Computed values

When CsBi(SO₄)₂ (R3̄, No. 148) is calculated with r2SCAN+rVV10, the E_form is -1.7 eV per atom.
When Nb₂Pd₂Zn (I4/mmm, No. 139) is calculated with PBE, the E_form is -0.4 eV per atom.
We ran r2SCAN on LiHCl₂ (Pmn2₁, No. 31) and found that its E_form is -1.3 eV per atom.
When LaAgAl₂ (R3̄m, No. 166) is calculated with PBEsol, the E_form is -0.4 eV per atom.
When CaIn2Te4 (R-3m) is calculated with r2SCAN+rVV10, the E_form is -0.8 eV per atom.
We ran r2SCAN on RbTl2GaF6 (Fm-3m) and found that its E_form is -2.6 eV per atom.
We ran r2SCAN+rVV10 on Cs₂HgPdBr₆ (I4/mmm, No. 139) and found that its E_form is -1.2 eV per atom.
We ran r2SCAN on MgCuGa₅ (P4/mmm, No. 123) and found that its E_form is 0.0 eV per atom.
We ran r2SCAN on TiCuSiAs (P4/nmm) and found that its E_form is -0.5 eV per atom.
When Nb₆MoPd (R3̄m, No. 166) is calculated with r2SCAN+rVV10, the E_form is -0.1 eV per atom.
Measurements on Rb4CdBr6 (R-3c) find a formation enthalpy of -1920 kJ/mol, or -1.81 eV per atom (by solution calorimetry). We ran r2SCAN+rVV10 on Rb₄CdBr₆ (R3̄c, No. 167) and found that its E_form is -1.8 eV per atom.
We ran r2SCAN on LiPd₄Al₃ (Im3̄m, No. 229) and found that its E_form is -0.9 eV per atom.
We ran r2SCAN on Li₅S₂Br (P3m1, No. 156) and found that its E_form is -1.5 eV per atom.
We ran r2SCAN on MgRuSb (P4/nmm) and found that its E_form is -0.4 eV per atom.
We ran rev-vdW-DF2 on LiLaSi (P4/nmm) and found that its E_form is -0.5 eV per atom.
We ran r2SCAN on K(NO₂)(SO₄) (P3, No. 143) and found that its E_form is -1.0 eV per atom.
We ran r2SCAN on Tc₄RuB₂ (C2/c, No. 15) and found that its E_form is -0.2 eV per atom.
When HSQ (H₂Si₂O₃) (Fdd2, No. 43) is calculated with r2SCAN, the E_form is -1.9 eV per atom.
We ran HSE06 on NaBeP (C2/m, No. 12) and found that its E_form is -0.4 eV per atom.
We ran r2SCAN on KNaTeS2 (Pmn21) and found that its E_form is -0.9 eV per atom.
When ThCoH₆ (R3̄m, No. 166) is calculated with r2SCAN, the E_form is -0.3 eV per atom.
We ran PBEsol on Ac2C2I (P3121) and found that its E_form is -0.6 eV per atom.
We ran PBEsol on LiCuSn (P6₃/mmc, No. 194) and found that its E_form is -0.2 eV per atom.
We ran r2SCAN on ScSiH (Cmcm, No. 63) and found that its E_form is -0.6 eV per atom.
We ran r2SCAN+rVV10 on TiPtZn₂ (Fm3̄m, No. 225) and found that its E_form is -0.5 eV per atom.
When Hf₂AuN (P6₃/mmc, No. 194) is calculated with PBEsol, the E_form is -1.2 eV per atom.
When Ca₂Au₂Bi (Cmmm, No. 65) is calculated with PBE, the E_form is -0.8 eV per atom.
We ran r2SCAN on CaGeP2S6 (Pc) and found that its E_form is -0.8 eV per atom.
We ran r2SCAN on Ca₂Pd₂Ge (Fdd2, No. 43) and found that its E_form is -0.8 eV per atom.
When ZrRu3B (Pm-3m) is calculated with r2SCAN, the E_form is -0.5 eV per atom.
When Rb₂InSbO₃ (R3m, No. 160) is calculated with HSE06, the E_form is -1.3 eV per atom.
Experiment gives TiAl3 (I4/mmm) a formation enthalpy of -149.6 kJ/mol, or -0.38763 eV/atom (from fcc Al and alpha-Ti). When L12 titanium trialuminide is calculated with r2SCAN, the E_form is -0.4 eV per atom.